First-principles data

| formula | space group | functional | volume [Å^3/atom] | observed |
|---|---|---|---|---|
| CoNi3Si8 | C2/m | DFT (r2SCAN) | 12.7 | - |
| Ir2GeTe | Pmc21 | r²SCAN+rVV10 | 17.6 | - |
| KMgBr₃ | R3̄ | DFT (r2SCAN) | 31.9 | - |
| PtCdBi | F4̄3m | r²SCAN+rVV10 | 23.1 | - |
| Ag₂BeSiSe₄ | I4̄2m | revTPSS | 22.3 | - |
| YRhPdSb | P4/nmm | DFT (r2SCAN) | 18.9 | - |
| thionyl fluoride | Pmn2₁ | HSE06+D3 | 17.3 | - |
| Ca₃YO₄ | R3̄m | DFT (r2SCAN) | 13.7 | - |
| Cu₄Ge₂HI₄Br | P3m1 | HSE06+D3 | 24.4 | - |
| Zr₇Ti₂O₉ | P6̄2m | r²SCAN+U | 12.4 | - |
| BaCaTaN₃ | P2₁/c | DFT (r2SCAN) | 17.9 | - |
| La2ZrS5 | Pnma | r²SCAN+rVV10 | 21.9 | volume = 21.71 Å³/atom (100 K, diffraction) |